DFT results

Compound	Space group	Functional	Result	lab value
CsIO3	R3m	HSE06	volume 21 Å³ per atom	volume = 20.37 Å³/atom (296 K, diffraction)
YIr	Pnma	r2SCAN	spin polarisation of the current, negative for the minority spin 0.0 %; lowest plasma frequency of any direction 1.20 eV; highest plasma frequency of any direction 2.53 eV; resistivity times mean free path 51.9 10⁻¹⁶ Ω m²; resistivity times mean free path, along the best axis 29.3 10⁻¹⁶ Ω m²; resistivity times mean free path, along the worst axis 117.0 10⁻¹⁶ Ω m²	-
CsCl-type ScMg	-	r2SCAN	density 2.47 g/cm³; energy above competing phases -3 meV/atom; cohesive energy 2.91 eV/atom; states at Fermi level 1.01 per eV per atom	-
SbPo	Fm-3m	r²SCAN+rVV10	volume 33 Å³ per atom	-